Computed values

Br1 F1 I1 Sc1 (space group R3m) by vdW-DF-C09 → lowest ω_opt(Γ) (< 0 if imaginary) 84.90 cm^-1
Ba2 Cu1 N2 (space group I4/mmm) by OFR2 → density of states within about 0.2 eV of the Fermi energy 0.748 states/eV per atom
Sn2S3Se (space group Ima2), -3% biaxial strain in the (001) plane by r²SCAN → longest S bond length in the first coordination shell 2.597 Å, out-of-plane strain ε⊥ for the (001) orientation 1.742 %
Ag1 B1 C4 N1 P3 (space group R3m) by GGA-PBEsol (remark: doubtful) → harmonic mean of the directional hole effective masses 1.568 m0
N8 Sc5 Y3 (space group P4mm) by GGA-PBEsol (remark: without LO-TO splitting) → highest Γ-point phonon frequency 608 cm^-1
Ba3 Y1 (space group P4/mmm) by GGA-PBEsol → atomic volume 49.1 Å^3/atom
Ag1 Al1 Si1 Te4 (space group I-4) by LDA → atomic volume 28.7 Å^3/atom
TlGeSbI6 (space group P312) by r2SCAN+SOC → heat of formation -0.55 eV atom⁻¹
Al8Ga (space group I4/mmm) by PET-MAD-S 1.6 (machine-learned potential) (remark: without LO-TO splitting) → highest Γ-point phonon frequency 281 cm^-1
Y2C electride (space group R-3m), ε_biax = +0.8% in the (0001) plane by PET-OMAD-S (machine-learned potential) → atomic volume 22.5 Å^3/atom [expt.: unstrained Y2C (R-3m): volume = 22.71 Å³/atom (diffraction)]
Ge7 Si4 Sn1 (space group P3m1) by HSE → atomic volume 22.8 Å^3/atom
Ni1 Pt1 Zn1 Zr1 (space group I-4m2) by PET-OMat-S (machine-learned potential) → lowest ω_opt(Γ) (< 0 if imaginary) 80.82 cm^-1
As1 Mg1 Na1 O4 (space group I-4) by SevenNet-0 (machine-learned potential) → heat of formation -1.95 eV atom⁻¹
Al1 Ge2 In1 Sr1 (space group P3m1) by MACE-MPA-0 (machine-learned potential) → heat of formation -0.31 eV atom⁻¹
Au1 In1 Zr1 (space group P-6m2) by r²SCAN → atomic volume 20.4 Å^3/atom
In4 Lu1 S8 Sc1 (space group C2/m) by GGA-PBEsol → density of states within about 0.4 eV of the Fermi energy 0.379 states/eV per atom